Computed values

Crystal & Symmetry & Case & Method & Remark & Result & measured \\
\hline
SmCrGe3 & P63/mmc & - & DFT (PBEsol) & - & magnetic moment per atom 1.4 μB/atom & - \\
Mo2SSe3 & P-3m1 & P-3m1 order with 20% unlike pairs & PBE+D3(BJ) & - & theoretical band-gap energy 0.5 eV & - \\
SrPbBr$_{4}$ (strontium lead bromide) & P4/nmm, No. 129 & - & r²SCAN+D3(BJ) & - & formation energy per atom -1.8 eV/atom & - \\
RbYAg8 & C2/m & - & DFT (PBE) & - & mean distance between the rubidium site and the 20 closest atoms 3.801 Å & - \\
intermetallic Ti$_{2}$TaNbRu$_{4}$ & P4/mmm, No. 123 & under biaxial strain of +1.6% in the (001) plane & DFT (PBE) & - & ⟨σ$_{∥}$⟩ (tension positive) 4.403 GPa & - \\
HfZrSe$_{4}$ (hafnium zirconium selenide) & P$\bar{3}$m1, No. 164 & - & PBE+D3(BJ) & - & lowest q = 0 optical phonon frequency ν$_{opt}$ (minus sign if imaginary) 26.67 cm-1 & - \\
BaLaCrO$_{4}$ (barium lanthanum chromium oxide) & Cmcm, No. 63 & - & PBE+U & - & a-axis length 5.607 Å; lattice parameter b 12.83 Å; lattice parameter c 5.643 Å & - \\
TaNbN$_{2}$ (tantalum niobium nitride) & C2/m, No. 12 & under biaxial strain of -3% in the (001) plane & rSCAN & - & electronic DOS in a window of about ±0.2 eV centered on the Fermi energy 0.153 states/eV per atom & - \\
Cs$_{5}$Cl$_{3}$Br$_{2}$ & Cmmm, No. 65 & uniaxially strained by +2% along [010] & DFT (PBEsol) & - & V/N 36 Å³/atom & - \\
CSi$_{2}$O$_{6}$ & C2, No. 5 & - & DFT (PBE) & - & lowest q = 0 optical phonon frequency ν$_{opt}$ (minus sign if imaginary) 126.3 cm-1 & - \\
rock-salt barium selenide & - & - & GW (G0W0 from LDA) & - & theoretical E$_{g}$^dir 3.078 eV & smallest direct gap = 3.66 eV (NaCl structure, 2 K, at X) \\
Sc$_{2}$AsPO$_{8}$ & I$\bar{4}$m2, No. 119 & under biaxial strain of +0.75% in the (001) plane & DFT (PBEsol) & doubtful & electron band mass 0.90 m₀ & - \\
wurtzite zinc telluride & P6$_{3}$mc, No. 186 & wurtzite starting geometry & DFT (PBEsol) & - & V/N 28 Å³/atom & volume = 27.59 Å³/atom (diffraction) \\
Mo & Im-3m & - & DFT (PBEsol) & - & V/N 15 Å³/atom & volume = 15.58 Å³/atom (diffraction) \\
SnO2 & P3221 & - & rSCAN & - & theoretical E$_{g}$^dir 2.400 eV & SnO2 (P42/mnm): band gap = 3.5 eV (n-type electrode) \\
Cs$_{4}$BiTaCl$_{12}$ (cesium bismuth tantalum chloride) & R$\bar{3}$m, No. 166 & - & DFT (PBE) & - & theoretical band-gap energy 1.1 eV & - \\
AuScF$_{4}$ (gold scandium fluoride) & R$\bar{3}$m, No. 166 & - & DFT (r2SCAN) & - & formation energy per atom -2.8 eV/atom & - \\
tetragonal bismuth ferrite & - & 3 GPa & DFT (LDA) & - & V/N 12 Å³/atom & BiFeO3 (R3c) at ambient pressure: volume = 12.47 Å³/atom (295 K, diffraction) \\
intermetallic Cd$_{3}$Zn & Pm$\bar{3}$m, No. 221 & - & DFT (PBE) & - & lowest q = 0 optical phonon frequency ν$_{opt}$ (minus sign if imaginary) 53.48 cm-1 & - \\
In$_{3}$AlO$_{6}$ (indium aluminum oxide) & R3, No. 146 & - & SevenNet-0 (machine-learned potential) & - & formation energy per atom -1.9 eV/atom & - \\
Ba$_{3}$ZrSn$_{2}$O$_{9}$ (barium zirconium tin oxide) & P4/mmm, No. 123 & - & DFT (PBE) & - & formation energy per atom -2.5 eV/atom & - \\
Fe$_{5}$B$_{2}$Si & I4/mcm, No. 140 & under biaxial strain of -1.6% in the (001) plane & DFT (PBE) & - & electronic DOS in a window of about ±0.4 eV centered on the Fermi energy 0.838 states/eV per atom; spin polarization P close to the Fermi level -40.28 %; highest spin moment of any atom 1.998 μB; ⟨σ$_{∥}$⟩ (tension positive) -5.466 GPa & - \\
SnSiO4 & I-4 & +1% biaxial strain in the (110) plane & PET-OMAD-S (machine-learned potential) & - & V/N 18 Å³/atom & - \\
Sn$_{2}$SeS$_{3}$ & - & two-dimensional crystal, biaxial in-plane strain ε = +1.5% & HSE06@PBE & - & theoretical band-gap energy 2.0 eV & - \\